First-principles data

compound & symmetry & theory & formation energy [eV/atom] & expt. \\
\hline
Nb2O4BrCl & Pmn21 & DFT (r2SCAN) & -2.41 & - \\
GaFrF$_{4}$ & I4$_{1}$/a & DFT (r2SCAN) & -2.92 & - \\
α-MoB & - & DFT (r2SCAN) & -0.53 & formation enthalpy -103.9 kJ/mol (powder, 298 K) \\
tetragonal Nb$_{4}$N$_{3}$ & - & DFT (r2SCAN) & -1.14 & - \\
CuMo2N3 & P-6m2 & r2SCAN+rVV10 & -0.47 & - \\
Li2TeO4 & P2 & DFT (r2SCAN) & -1.66 & - \\
MoAl5 & R-3c & DFT (r2SCAN) & -0.26 & - \\
TiInSBr$_{5}$ & Pc & r2SCAN+rVV10 & -1.17 & - \\
Cu$_{9}$K$_{2}$S$_{6}$ & Pmm2 & DFT (r2SCAN) & -0.48 & - \\
Fe$_{2}$PrSi$_{2}$ & I4/mmm & DFT (r2SCAN) & -0.50 & - \\
BeHg$_{2}$F$_{6}$ & C2/c & r2SCAN+rVV10 & -2.28 & - \\
MoBiNaO$_{6}$ & R3 & r2SCAN+U & -1.49 & - \\